DFT results

With RPBE, we obtain for the (001) surface of La2Ag in I4/mmm an energy of nitrogen adsorption with the revised Perdew–Burke–Ernzerhof (RPBE) functional of -1.71 eV.

With VASP (PBEsol with hybrid band edges), we obtain for SnSe–SnS mixed crystal with 35% SnS and Na impurities at a density of 10^17 cm⁻³ (growth conditions: 360 °C, anion share 1) a common logarithm of the number of holes per cubic centimeter of 18.46, a log₁₀ of the solute saturation concentration in cm⁻³ of 19.74 and a thermodynamic supersaturation of -0.516 eV.

With r2SCAN meta-GGA, we obtain for NbFeB in P-62m a largest atomic magnetic moment of 1.82 μB, a saturation magnetization of 0.13 T, a spin polarization ratio at the Fermi energy (absolute value) of 28 % and an energy of the lowest non-ferromagnetic order relative to the ferromagnetic state of -128 meV per magnetic atom.

With r²SCAN-D4 geometry with van der Waals radii, we obtain for [Mg(SiF6)(pyrazine)2]_n (ε = −1.5%) a pore limiting diameter (PLD) of 3.37 angstrom.

Calculations on Pd6Ga2P in P-62m with BEEF-vdW yield a calculated energy gap of 0.00 eV.

Calculations on Ti4Bi2H in I4/mmm with r²SCAN+rVV10 yield a ρ_calc of 8.33 g cm⁻³, a signed distance to the hull of all other phases (positive above) of -34 meV per atom, a cohesive energy of the solid of 4.21 eV per atom and a DOS at the Fermi level of 0.55 per eV per atom.

With an optimally tuned hybrid (PBE-based, with a spin-orbit correction), we obtain for CdSnF6 in R-3 a calculated band gap indirectness (E_dir − E_g) from the optimally tuned hybrid of 0.00 eV.

Calculations on Cs5Mo4O13(OH)3 in R3 with r2SCAN meta-GGA yield a volume of 21.5 Å³ per atom.

Calculations on the Li2PtAl(110) surface in F-43m with r²SCAN+rVV10 yield a WF of 3.93 eV.

Calculations on Nd2Cu2Cd in P4/mbm with r2SCAN meta-GGA yield a ρ_calc of 7.68 g cm⁻³, a signed distance to the hull of all other phases (positive above) of 13 meV per atom and a DOS at the Fermi level of 0.89 per eV per atom.

Calculations on γ''-NbNi3 in I4/mmm with r2SCAN meta-GGA yield a ΔH_f of -0.27 eV per atom. In the lab, NbNi3 (δ) shows a formation enthalpy of -130 kJ/mol.

Calculations on anion-initiated AlGaAs2 on GaAs under −1.3% strain with VASP (LAK) (remark: positive if it keeps its carrier in the second material) yield a valence band offset of 0.297 eV and a ΔE_CB of 0.00873 eV.

With r2SCAN meta-GGA, we obtain for SmPdAs in P6_3mc a ρ_calc of 8.83 g cm⁻³, a signed distance to the hull of all other phases (positive above) of -16 meV per atom and a DOS at the Fermi level of 0.21 per eV per atom.

With r2SCAN meta-GGA, we obtain for Lu3AcIr4 in P4/mmm a ρ_calc of 15.73 g cm⁻³, a cohesive energy of the solid of 6.45 eV per atom and a DOS at the Fermi level of 0.351 per eV per atom.

Calculations on the ThCr2Si2-type BaRh2As2(001) surface in I4/mmm (same orientation, cut at a different position) with GGA-PBE yield a specific surface energy of 0.61 J m-2.

With GGA-PBE, we obtain for the (112) surface of IrBe2B2 in I4/mmm a specific surface energy of 0.62 J m-2.

With r2SCAN meta-GGA, we obtain for rock-salt ScP in Fm-3m a magnetic moment per atom of 0.00 Bohr magnetons per atom.

With DD-r²SCANH with spin-orbit coupling, we obtain for RbBr2F in P4/nmm a calculated energy gap of 4.45 eV.

Calculations on CuI containing 10^16.5 Na atoms/cm³, grown at 190 °C and anion richness 0.75 (0 = anion-poor, 1 = anion-rich) with VASP (PBEsol with hybrid band edges) yield a common logarithm of the number of holes per cubic centimeter of 18.59, a log10 of the number of compensating elementary charges per cm³ of 16.27, a log₁₀ of the solute saturation concentration in cm⁻³ of 15.54 and a thermodynamic supersaturation of 0.0883 eV.

With a hybrid's calculation of manganese's light (HSE06 ΔSCF on r²SCAN+U's structure, scaled to measurement), we obtain for fluoborite (Mg3(BO3)F3) an E_em(Mn²⁺) of 1.90 eV.

With VASP (PBEsol), we obtain for AlSb containing 10^19.95 Zn atoms/cm³, grown at 900 °C and anion richness 0.8 (0 = anion-poor, 1 = anion-rich) a common logarithm of the number of holes per cubic centimeter of 19.95, an acceptor ionization energy E_A of 0.0303 eV and a thermodynamic supersaturation of -0.417 eV.

With BEEF-vdW against the same mixture, we obtain for W12ZnC11 in P-6m2 (compare: mixture) a formation energy from competing phases (BEEF-vdW) of 27 meV per atom.

Calculations on RbAu2Ge2 in Cmcm with GGA-PBE yield a ρ_calc of 7.45 g cm⁻³, a signed distance to the hull of all other phases (positive above) of 41 meV per atom, a cohesive energy of the solid of 3.05 eV per atom and a DOS at the Fermi level of 0.28 per eV per atom.

Calculations on La2SbCl2 in P-3m1 with vdW-DF3-opt2 yield a volume of 29.8 Å³ per atom.

Calculations on cubic perovskite AgMgF3 in Pm-3m with TASK yield a calculated energy gap of 4.22 eV.

With r²SCAN+rVV10, we obtain for AcS in Fm-3m a magnetic moment per atom of 0.00 Bohr magnetons per atom.

Calculations on the SrCCl(0001) surface in P-3m1 with r²SCAN+rVV10 yield an ionization potential of 3.53 eV.

Calculations on BaSn(PO4)2 in C2/m with r2SCAN meta-GGA yield a ΔH_f of -2.59 eV per atom.

With GGA-PBE, we obtain for the (210) surface of CoBe in Pm-3m (no spin) a specific surface energy of 2.93 J m-2.

With r²SCAN+rVV10, we obtain for BaLaAu in P6_3mc a magnetic moment per atom of 0.08 Bohr magnetons per atom.

With HSE (33% exact exchange) with PBEsol spin-orbit shift, we obtain for CdTe containing 10^20.7 Li atoms/cm³, grown at 1000 °C and anion richness 0.98 (0 = anion-poor, 1 = anion-rich) an acceptor ionization energy E_A of 0.0498 eV.

With r²SCAN+rVV10, we obtain for LiMnO4 in Cmcm a ΔH_f of -1.53 eV per atom.